Simulation summary

Compound & Space group & System & Method & Remark & Result & observed \\
\hline
GdVO4 & I41/amd & - & GGA-PBE & - & lattice constant a 7.280 Å; cell parameter along the c axis 6.378 Å; volumetric mass density 5.349 g/cm3; average nearest-neighbor distance 1.831 Å; shortest V nearest-neighbour distance 1.724 Å; longest V–X distance (X = first-shell neighbor) 1.724 Å & a = 7.21, c = 6.346 Å (298 K, powder XRD), density = 5.48 g/cm³ (zircon, single crystal) \\
Ge1 Sn2 Te6 & - & 2D sheet & GGA-PBE & - & density of electronic states g(E) within roughly 0.2 eV on either side of the Fermi level 0.703 states/eV per atom; average in-plane Young's modulus of the sheet 20.44 N/m & - \\
trigonal ordered MoS$_{1.75}$Se$_{0.25}$ & #156 & under 1 GPa pressure & GLLB-SC & - & theoretical minimum direct band gap 1.508 eV & - \\
Pb4C3Ge & P-43m & +1.5% uniaxial strain along [110] & GGA-PBE & - & density of electronic states g(E) within roughly 0.2 eV on either side of the Fermi level 0.206 states/eV per atom; ΔE vs. the undeformed cell 1.294 meV per atom; uniaxial tensile stress (negative in compression) 1.299 GPa & - \\
orthorhombic ordered In$_{0.75}$Al$_{0.25}$As$_{0.25}$Sb$_{0.75}$ & #25 & - & PET-OMAD-S (machine-learned potential) & without LO-TO splitting & highest optical phonon frequency at Γ 310 1/cm & - \\
orthorhombic Nb1 Si4 Ti1 & #22 & +0.8% strain applied along the [100] axis & GGA-PBE & - & volume 14.6 A^3/atom & - \\
NaAuF4 & I4/mcm & +1% biaxial strain in the (110) plane & GGA-PBE & - & ΔE vs. the undeformed cell 0.516 meV per atom; mean in-plane stress (negative in compression) 0.594 GPa & - \\
cubic SrSnO3 & Pm-3m & - & GGA-PBE & doubtful & hole effective mass (harmonic mean over directions) 1.035 m₀ & - \\
Y2Sc2Al3N7 & R-3m & - & GGA-PBE & - & E$_{form}$ -1.38 eV/atom & - \\
tetragonal Ba3 O9 Ta1 Ti2 & #123 & -3% strain applied along the [100] axis & GGA-PBE & - & volume 13.4 A^3/atom & - \\
trigonal As2 Pt1 & #164 & initial structure: C2/m & LDA & - & density of electronic states g(E) within roughly 0.4 eV on either side of the Fermi level 0.440 states/eV per atom & - \\
monoclinic ordered Mg$_{0.25}$Cd$_{0.25}$Zn$_{0.5}$Se & #6 & - & RPBE+D3 & - & volume 25.2 A^3/atom & - \\
tetragonal ordered Ta$_{1.5}$Nb$_{0.5}$S$_{5}$ & #99 & under 2 GPa pressure & GGA-PBE & - & relative change in volume ΔV/V$_{0}$ -3.772 % & - \\
trigonal ordered Sn$_{0.25}$Si$_{0.25}$Ge$_{0.5}$ & #156 & biaxial ε$_{∥}$ = -2%, (0001) plane & PET-MAD-S 1.6 (machine-learned potential) & - & ΔE vs. the undeformed cell 8.929 meV per atom; mean in-plane stress (negative in compression) -2.920 GPa & - \\
zinc-blende Si$_{0.5}$Ge$_{0.5}$ & - & - & HSE & - & theoretical energy band gap 1.21 eV & Si0.5Ge0.5 (alloy, amorphous): optical gap = 1.43 eV (film, hydrogenated a-Si,Ge:H, about 50 at.% Ge, magnetron sputtered, Tauc plot) \\
β-SrCN$_{2}$ & - & - & r²SCAN & - & theoretical energy band gap 3.55 eV & - \\